First-principles data

1. BRe₃ [Cmcm, No. 63]: PBE+D3 heat of formation -0.23 eV atom⁻¹
2. EuO₄P [P2₁/c, No. 14]: r²SCAN0 heat of formation -3.07 eV atom⁻¹; vs measured: formation enthalpy -1870 kJ/mol (powder, 298 K, oxide melt solution calorimetry)
3. cubic perovskite CaCl₃Cs [Pm-3m, No. 221]: r²SCAN+D4 heat of formation -2.66 eV atom⁻¹
4. AgIn₃K₂Se₆ [C2/c, No. 15]: revPBE heat of formation -0.75 eV atom⁻¹